When CrSb2Se6 [R3] is calculated with r2SCAN+rVV10, the volume is 25.7 Å³ per atom. When monoclinic C$_{10}$H$_4$N$_4$S$_4$ [P2$_1$/c] is calculated with r2SCAN+D3(BJ), the volume is 12.8 Å³ per atom. Measurements on it find a volume of 13.06 Å³/atom (291 K, diffraction). We ran DFT (r2SCAN) on orthorhombic InGeTe$_2$ [Imma] and found that its formation energy is -0.18 eV per atom. We ran DFT (r2SCAN) on ZrVF6 [I4/mmm] and found that its largest spin moment on one atom is 2.650 μB.